Calculations on RbMgTlF4 (space group I4mm) (+1.2% biaxial strain in the (001) plane) with r2SCAN+D4 yield a lowest Γ-point phonon frequency excluding acoustic modes (imaginary reported as negative) of 52.08 cm⁻¹, a one-third of the trace of the high-frequency dielectric tensor of 2.614, a long-wavelength index of refraction (isotropic average) of 1.617 and an optical birefringence (extraordinary minus ordinary) of -0.049.
With DFT (PBEsol), we obtain for CSiY₃ (space group Pm3̄m) a mean atomic volume of 21.4 Å^3/atom.
With hybrid DFT (HSE06), we obtain for AlBa₂O₆Ta (space group Fm3̄m) (at 15 GPa) a calculated minimum direct band gap of 4.893 eV.
With hybrid DFT (HSE06), we obtain for Na2Pt3Se4 (space group Fmmm) a mean atomic volume of 23.7 Å^3/atom.
With r2SCAN+D3(BJ), we obtain for AlGaIn₃N₈Sc₃ (space group P2/m) a static dielectric constant ε0 of 53.0.
Calculations on Ti2ZrVGe2 (space group P-4m2) (-1.5% biaxial strain in the (001) plane, other dimensions held) with PET-OMat-S (machine-learned potential) yield a lowest Γ-point phonon frequency excluding acoustic modes (imaginary reported as negative) of 108.2 cm⁻¹.
With hybrid DFT (HSE06), we obtain for Au₂RhRu (space group I4̄m2) a heat of formation of 0.38 eV/atom.
With OFR2, we obtain for ScRhPt2 (space group P4/mmm) (-2% uniaxial strain along [100]) a mean atomic volume of 15.1 Å^3/atom.
Calculations on Cd₂Mg₂STe₃ (space group Amm2) with DFT (PBEsol) yield a heat of formation of -0.67 eV/atom.
With r2SCAN+rVV10, we obtain for Zr2PdN (space group R3m) (on the lattice of Ti2PdN) a DOS within ~0.2 eV of EF of 0.398 states/eV per atom and an average Fermi velocity of 4.301 10⁵ m/s.
Calculations on MnPt₅ (space group Cmmm) (-2% biaxial strain in the (010) plane) with DFT (r2SCAN) yield a DOS within ~0.2 eV of EF of 0.733 states/eV per atom, an electron spin polarization in an energy window around EF of 20.57 %, a maximum atom-resolved spin moment of 4.144 Bohr magnetons, a strain energy of 12.26 meV atom⁻¹ and a mean biaxial stress (tension positive) of -6.833 GPa.
Calculations on CaNi₄O₈ (space group R3̄m) (+1.5% biaxial strain in the (0001) plane) with DFT (PBEsol) yield a net spin moment of 0.14 Bohr magnetons per atom.
Calculations on Hg₂Mg₂S₅Zn (space group R3m) (-1.5% biaxial strain in the (11-20) plane) with MACE-MPA-0 (machine-learned potential) yield a mean atomic volume of 23.8 Å^3/atom.
With rVV10, we obtain for HfS₂ (space group R3̄m) a mean atomic volume of 23.2 Å^3/atom.
With hybrid DFT (HSE06), we obtain for Ge₃S₅Se (space group Cm) a calculated minimum direct band gap of 1.013 eV.
Calculations on AsGa₃P₂ (space group P3m1) (+3% biaxial strain in the (0001) plane) with DFT (r2SCAN) yield a calculated E_gap of 1.07 eV.
With MACE-MPA-0 (machine-learned potential), we obtain for AlCu₂W (space group P4mm) a lowest Γ-point phonon frequency excluding acoustic modes (imaginary reported as negative) of 106.7 cm⁻¹.
Calculations on AsF₆Fe (space group R3̄) with DFT (PBEsol) (remark: not the ground state) yield a lowest Γ-point phonon frequency excluding acoustic modes (imaginary reported as negative) of 44.93 cm⁻¹.
Calculations on AsO₃Y (space group R3m) with hybrid DFT (HSE06) (remark: doubtful) yield a hole eff. mass (directional harmonic avg.) of 3.312 m_0.
Calculations on Br₄NaTl₃ (space group Cmmm) (+1% uniaxial strain along [010]) with DFT (r2SCAN) yield an a-axis lattice constant of 9.305 Å, a b lattice parameter of 13.18 Å, a lattice parameter c of 4.570 Å, a density of 5.663 g/cc, a mean nearest-neighbour distance of 3.194 Å and a min. Na–1NN distance of 3.123 Å.
Calculations on FH₃Tl₄ (space group I4/mmm) with DFT (r2SCAN) (remark: without LO-TO splitting) yield a highest-frequency Γ mode without LO–TO splitting of 432 cm⁻¹.
Calculations on TiSn3SSe7 (space group P3m1) with PET-OMat-S+D3(BJ) (machine-learned potential) yield a single-crystal elastic constant C44 of 9.18 GPa and a Poisson's ratio from the Hill-averaged bulk and shear moduli of 0.269.
Calculations on Cu₄MgNb (space group F4̄3m) with DFT-LDA yield a DOS within ~0.2 eV of EF of 0.781 states/eV per atom.
With DFT (PBEsol), we obtain for Pb₂STe₃Zn₂ (space group Pm) a hole eff. mass (directional harmonic avg.) of 0.327 m_0, a polycrystalline shear modulus in the Voigt-Reuss-Hill approximation of 18.19 GPa, a Young's modulus E in the Hill approximation of 47.44 GPa, a Poisson's ratio from the Hill-averaged bulk and shear moduli of 0.304 and a polycrystalline longitudinal sound velocity of 3.069 km s⁻¹.
With RS-DDH, we obtain for H₆Na₅Rb (space group P6̄2m) a calculated E_gap of 4.54 eV.
Calculations on PdPtZr₄ (space group P4/mmm) with DFT (PBEsol) (remark: without LO-TO splitting) yield a highest-frequency Γ mode without LO–TO splitting of 231 cm⁻¹.
Calculations on Al₂CuTi₃ (space group P2/m) with DFT-LDA yield a DOS within ~0.2 eV of EF of 1.057 states/eV per atom.
Calculations on Cl₂Na₄O (space group I4/mmm) with DFT-LDA yield an electron effective mass m* of 0.36 m_0.
Calculations on NaO₂RbZn (space group I4mm) with SevenNet-l3i5 (machine-learned potential) (remark: without LO-TO splitting) yield a highest-frequency Γ mode without LO–TO splitting of 770 cm⁻¹.
With PET-OMat-S (machine-learned potential), we obtain for Al₄AsP₂Sb (space group R3m) a single-crystal elastic constant C44 of 30.89 GPa, a Poisson's ratio from the Hill-averaged bulk and shear moduli of 0.273, a theoretical Vickers hardness (Hv, empirical model) of 5.343 GPa, a polycrystalline longitudinal sound velocity of 5.932 km s⁻¹, a S-wave velocity of the polycrystalline material of 3.315 km s⁻¹ and an elastic-constant Debye temperature TD of 382.9 K.
Calculations on Mg6IrRh2Cu3 (space group C2/m) (at 6 GPa) with DFT (r2SCAN) yield an a-axis lattice constant of 8.610 Å, a b lattice parameter of 6.091 Å, a lattice parameter c of 6.726 Å, a density of 7.205 g/cc, a mean nearest-neighbour distance of 2.629 Å and a min. Mg–1NN distance of 2.627 Å.
As measured, Al2BaO4 (P6322) has a volume of 14.82 Å³/atom (diffraction). Calculations on Al₂BaO₄ (space group P6₃22) with rigid-ion Morse (force field) yield a mean atomic volume of 14.8 Å^3/atom.